DFT results

At the PET-MAD-S 1.6 (machine-learned potential) level, YZn₂Al₂ (space group I4/mmm) shows a bulk modulus of 84 GPa.
According to MS0, a two-dimensional crystal of Ge₂Bi₂Se₅ (space group P3̄m1) (2 layers) has an IP of 5.4 eV.
According to r2SCAN, the (112̄0) RhNi₂Te₆ surface (space group P3̄1m) (13.4 Å film) has a nearest-neighbor distance averaged over all atoms of 2.532 Å, a geometric slab thickness excluding atomic radii of 12.15 Å and a separation of the closest pair of atoms of 2.488 Å.
According to PBEsol, the point defect Co_{Fe} in HfFeAl₅ (space group P4/mmm) (1 in 4) has an energy of substitution of -0.5 eV.
According to HSE06, the point defect Nb_{Sb} (site 3 of 3) in hexagonal Sb₂Te (1 in 24) (remark: doubtful: it includes the strain energy of another functional's geometry) has an energy of substitution of 2.2 eV.
According to LDA, the (100) orthorhombic silver aluminium oxide surface (10.7 Å film) has an EA of 5.0 eV.
At the SOGGA level, ordered Mg₀.₇₅Zn₀.₂₅Se (space group P4̄3m) shows a Voigt–Reuss–Hill shear modulus of 16.38 GPa, a Young's modulus E in the Hill approximation of 44.48 GPa, a C11 of 64.87 GPa and a C12 of 46.00 GPa.
At the PBEsol level, Pb substituting for Ga in CdGaNO (space group Pca21) (1 in 8) shows a calculated largest Eg near the Fermi energy of 0.237 eV and a calculated E_gap (HOMO-LUMO) of 0.000 eV.
At the SOGGA level, the point defect Sb_{S} (site 2 of 3) in ordered GeS₀.₃₇₅Se₀.₆₂₅ (space group Pm) (1 in 6) shows a calculated E_gap (HOMO-LUMO) of 0.000 eV.
At the SevenNet-0 (machine-learned potential) level, the (100) surface of In3PAs2 (space group Imm2) (8.5 Å film) shows a surface energy γ of 0.4 J m⁻².
According to LDA, the (100) SrLaAgSe₃ surface (space group P2₁/m) (15.3 Å film) has a calculated minimum direct band gap of 1.126 eV.
According to PBEsol, MnAu₅Al (space group P4/mmm) (remark: doubtful) has an E_MCA (positive: easy axis, negative: easy plane) of -0.149 meV/atom and a MAE density (easy axis if positive) of -1.392 MJ/m³.
At the r²SCAN+rVV10 level, the neutral point defect V_{Ge} in Mn₆Ge₂P (space group P6̄2m) (27-atom cell, from the pure elements) (remark: doubtful: it includes the strain energy of another functional's geometry) shows a defect formation enthalpy ΔHf of 2.5 eV.
According to HSE06, the (112̄0) CsRbY₂Se₄ surface (space group P6̄m2) (8.4 Å film) has a calculated minimum direct band gap of 3.083 eV.
At the r²SCAN+rVV10 level, HfFeGe (space group P4/nmm) shows a density of states within about 0.2 eV of the Fermi energy of 0.508 states/eV per atom.
In experiments on LaVO4 (I41/amd), a = 7.457, c = 6.548 Å (powder). At the PBEsol level, tetragonal lanthanum orthovanadate (space group I4₁/amd) shows an a of 7.432 Å and a lattice parameter c of 6.488 Å.